DFT results

A neutral C interstitial in Y6In2CO (Fm-3m) (30-atom cell) was studied in r2SCAN+rVV10, where its density of states within about 0.4 eV of the Fermi level equals 0.385 states/eV per atom. Within DFT (PBEsol), a neutral Mg antisite on the Pt site in PtMgTe (F-43m) (24-atom supercell) is found to have a density of states within about 0.4 eV of the Fermi level of 0.294 states/eV per atom. W2TaZrC4 (P21/m) was studied in DFT (PBEsol), where its density of states within about 0.4 eV of the Fermi level equals 0.294 states/eV per atom. A neutral interstitial B atom in Zn2Pt9Hf (P4/mmm) (24-atom supercell) was studied in DFT (r2SCAN), where its density of states within about 0.4 eV of the Fermi level equals 0.502 states/eV per atom. Within WC, S substituting for Se in YBiSe (P4/nmm) (25% S) (remark: doubtful: the k-mesh, or the interpolation on it, may be too coarse) is found to have a density of states within about 0.4 eV of the Fermi level of 0.223 states/eV per atom. Within DFT (r2SCAN), a neutral Ir antisite on the Ga site in Ga2IrHf5 (Fmmm) (32-atom supercell) is found to have a density of states within about 0.4 eV of the Fermi level of 0.910 states/eV per atom. Within DFT (PBEsol), Mg replacing Mo (10-fold site) in Al4Mo (Cm) (1/6 substitution) is found to have a density of states within about 0.4 eV of the Fermi level of 0.314 states/eV per atom. Within DFT (LDA), Fe3GeTe2 (P63/mmc) is found to have a density of states within about 0.4 eV of the Fermi level of 0.674 states/eV per atom, a spin polarisation near the Fermi level of -10.47 % and a largest spin moment on one atom of 2.667 μB. Experiment gives it an ordered moment of 1.625 μB (for Fe, saturation moment per Fe at 0 K). Within r2SCAN+rVV10, Cl replacing Se (next to 1 Mo and 2 V) in VMoSe4 (Pmma) (1/16 substitution) is found to have a density of states within about 0.4 eV of the Fermi level of 0.312 states/eV per atom, a spin polarisation near the Fermi level of -29.36 %, a net spin moment of the cell of 2.536 μB and a largest spin moment on one atom of 0.848 μB. Hg replacing Ag in Ag3AsO4 (P-43n) (16.7% Hg doping) was studied in TPSS, where its density of states within about 0.4 eV of the Fermi level equals 0.114 states/eV per atom. Within r2SCAN+SOC, SnCu8 (I4/mmm) is found to have a density of states within about 0.4 eV of the Fermi level of 0.298 states/eV per atom. Within DFT (LDA), a neutral vacant Nb site (16-fold site) in NbBe3 (R-3m) (48-atom supercell) is found to have a density of states within about 0.4 eV of the Fermi level of 0.370 states/eV per atom. Within optB88-vdW, Si replacing Bi in Bi3In3Se8 (R-3m) (1/6 substitution) is found to have a density of states within about 0.4 eV of the Fermi level of 0.219 states/eV per atom. Within OFR2, InHf6N (R-3) is found to have a density of states within about 0.4 eV of the Fermi level of 0.776 states/eV per atom. Within hybrid DFT (HSE06), NiRh3La2 (R-3m) is found to have a density of states within about 0.4 eV of the Fermi level of 0.465 states/eV per atom. Within DFT (PBEsol), a neutral V vacancy (site 2 of 5) in V11Fe (C2/m) (24-atom cell) is found to have a density of states within about 0.4 eV of the Fermi level of 1.337 states/eV per atom.